DFT results

PBEsol gives CuTa(10-10) (R-3m) (6.4-Å-thick slab) a surface energy γ of 2.0 J/m2.
PET-OMat-S (machine-learned potential) gives FeMnTe2(11-20) (P-3m1) (4.1-Å-thick slab) a surface energy γ of 0.2 J/m2.
PBE predicts that a 2D sheet of Pb3BrCl5 (remark: doubtful: the cell and its end members may not have kept one structure) has an alloy formation energy referenced to the corresponding PbBr2 and PbCl2 sheets of 0.276 meV/atom.
PBEsol predicts that Cu2Pt(100) (I4/mmm) (5.5-Å-thick slab) has a surface energy γ of 2.0 J/m2.
PBE+D3(BJ) predicts that ordered CaCl1.5Br0.5(11-20) (P-6m2) (9.4-Å-thick slab) (remark: doubtful: it includes the strain energy of another functional's geometry) has a surface energy γ of 0.2 J/m2.
PBE0@PBE predicts that Cd2CaP2(11-20) (P-3m1) (4.3-Å-thick slab) has a calculated smallest direct gap of 2.432 eV. Experiment gives bulk Cd2CaP2 (P-3m1) a band gap of 1.58 eV (powder, photoluminescence).
r²SCAN predicts that Ni2KSe2(100) (I4/mmm) (5.8-Å-thick slab) has a density of states N(E) averaged over approximately E_F ± 0.2 eV of 1.058 states/eV per atom.
SevenNet-l3i5 (machine-learned potential) gives CuIn3Y4 (Im-3m) a Voigt–Reuss–Hill shear modulus of 16.93 GPa, a Hill Young's modulus E_H of 46.49 GPa, a highest Γ-point phonon frequency of the simulation cell of 149.1 cm^-1, a ΔE_mix vs. Pm-3m YCu and Pm-3m YIn of 22.11 meV/atom, a Poisson's ratio (Voigt–Reuss–Hill average) of 0.373 and a longitudinal wave velocity of the polycrystalline aggregate of 3.686 km/s.
LDA gives rock salt magnesium oxide(110) (13.4-Å-thick slab) an ionization potential of 4.6 eV. Experimentally, MgO (Fm-3m) has an ionisation energy of 6.7 eV (MIES).
PBE predicts that Sb_Sn (5-fold site) in Sn2Cu2La (P4/nmm) (25% Sb doping) has a density of states N(E) averaged over approximately E_F ± 0.4 eV of 0.312 states/eV per atom.
PET-OMAD-S (machine-learned potential) predicts that magnesium tin nitride (P3m1) has a lowest q = 0 optical phonon frequency ν_opt (minus sign if imaginary) of 128.5 cm^-1.
r²SCAN predicts that the (010) surface of PtNiSi2 (Pmc21) (17.6 Å film) has a workfunction of 4.7 eV.